Computed values

formula	space group	system	functional	remark	result	experiment
potassium iodide	Fm$\bar{3}$m, No. 225	at the r2SCAN+rVV10 geometry	r2SCAN with spin-orbit coupling	-	calculated electronic band gap 4.36 eV	band gap 6.2 eV (rocksalt)
InPS$_{4}$	I$\bar{4}$, No. 82	-	AM05	-	cell volume per atom 25.2 Å³ per atom	volume 23.87 Å³/atom (diffraction)
FeSi-type manganese monosilicide	-	-	B3LYP	-	spin moment of manganese 3.16 Bohr magnetons	ordered moment 0.4 μB (cubic B20, for Mn, helimagnetic ordered state)
parawollastonite-type cadmium metasilicate	-	-	optB88-vdW	-	heat of formation -2.30 eV per atom	formation enthalpy -1189 kJ/mol, or -2.465 eV/atom (monoclinic, 298 K)
NaBaP$_{3}$O$_{9}$	P2$_{1}$2$_{1}$2$_{1}$, No. 19	-	vdW-DF2	-	heat of formation -2.51 eV per atom	-
cubic potassium tantalate	-	-	rVV10	the highest polar mode's	transverse optical phonon frequency at the Γ point 523 cm-1	-
CdCl2-type nickel chloride	-	-	HSEsol	-	calculated electronic band gap 4.03 eV	band gap 4.7 eV (single crystal, 100 K, photoconductivity)
CsBi$_{3}$Se$_{5}$	Pnma, No. 62	at the r2SCAN+rVV10 geometry	DFT-HSE06	-	calculated electronic band gap 1.48 eV	-